PBE+U run on Cu4OS (P-43m) finished: volume = 16.9 Å³/atom
PBEsol run on beta-Si3N4 (P63/m), +2% uniaxial strain along [0001], other dimensions held (remark: without LO-TO splitting) finished: highest zone-center phonon = 1014 cm-1 [observed: unstrained Si3N4 (P63/m): highest zone-centre phonon = 1047 cm⁻¹ (Raman)]
r2SCAN run on rubidium graphite (Fddd, orthorhombic), [010] axis strained uniaxially by +1.2% finished: lattice constant a = 4.947 Å, lattice constant b = 8.687 Å, lattice constant c = 22.54 Å, density = 2.490 g/cm³, mean distance to the nearest neighbour = 1.623 Å, shortest distance from Rb to its first shell of neighbours = 3.161 Å [observed: RbC8 (Fddd): a = 4.926, b = 8.532, c = 22.471 Å (X-ray diffraction, on the paper's own axes)]
PBE run on Mn₃FeC₃ (Cmcm, orthorhombic) finished: formation energy = 0.39 eV/atom
PBE run on anti-NiAs-type niobium(III) nitride, [0001] axis strained uniaxially by -1% finished: lowest optical phonon at the zone centre (negative if imaginary) = 166.1 cm⁻¹
PET-OMAD-S (machine-learned potential) run on orthorhombic zinc silicon nitride, [010] axis strained uniaxially by -1.5% finished: volume = 10.2 Å³/atom
r²SCAN+rVV10 run on Pb₃SeO₆ (P2₁/m, monoclinic) finished: electron effective mass = 1.13 m_e
PBEsol run on MgGeNP (P3m1, trigonal) (remark: without LO-TO splitting) finished: highest zone-center phonon = 703 cm-1